Computed values

1. YPd2Au8 (C2/m): r2SCAN mean net atomic charge of Y from Bader analysis 1.86 e, mean net atomic charge of Pd from Bader analysis 0.06 e, mean net atomic charge of Au from Bader analysis -0.25 e
2. orthorhombic TiPd₅ (Cmmm, no. 65): r2SCAN real dielectric function ε1(633 nm) -5.3, Im(ε) at 633 nm 44
3. Sr2AlSi (P21/m): r2SCAN Drude plasma energy ħΩ_p 2.08 eV, root-mean-square Fermi velocity 3.06 ×10⁵ m/s, ρ0λ product 37.6 ×10⁻¹⁶ Ω m², minimum plasma frequency 1.35 eV, highest plasma frequency ωp in any direction 2.41 eV, figure of merit ρλ along the optimal transport axis 29.5 ×10⁻¹⁶ Ω m²
4. trigonal Mo₃Te₂S₄ (P3m1, no. 156): r2SCAN+rVV10 CIELAB lightness 70, CIELAB a* 0.00, b* (CIELAB color) -6, CIELAB chroma C* 6
5. tetragonal TlCuSe (P4/nmm, no. 129): r2SCAN+rVV10 shifted to the HSE06 gap no(589 nm) 4.32, c-axis refractive index at 589 nm 4.35
6. Ag5TeS6 (C2/m): r2SCAN density of states at the Fermi energy 0.57 per eV per atom
7. rhombohedral Na₂MgP₂O₇ (R32, no. 155): r2SCAN conduction-band effective mass 0.58 m₀
8. monoclinic TlBrCl₄ (C2/c, no. 15): r2SCAN+SOC valence-band spin splitting 0.00 meV, valence-band spin-splitting coefficient α 0.00 eV Å, CB spin splitting 0.00 meV, spin-splitting coefficient αCB 0.00 eV Å
9. monoclinic Ba₄PdPtCl₂ (P2/m, no. 10): r2SCAN+rVV10 reflectance dip wavelength 510 nm, reflectivity at the bottom of the spectral dip 19 %
10. Sc4Ru2PdCu (R-3m): r2SCAN absorptive part of the interband relative permittivity at 3 eV 11, absorptive part of the interband relative permittivity at 5 eV 10
11. hexagonal Li₂O₂ (P6̄m2, no. 187): r2SCAN bulk elastic modulus 80 GPa; vs expt.: Li2O2 (P63/mmc): bulk modulus = 94.77 GPa (powder, synchrotron XRD in a diamond anvil cell to 57 GPa)
12. rhombohedral PrNdN₂ (R3̄m, no. 166): r2SCAN energy spacing of the two uppermost valence bands 0.00 eV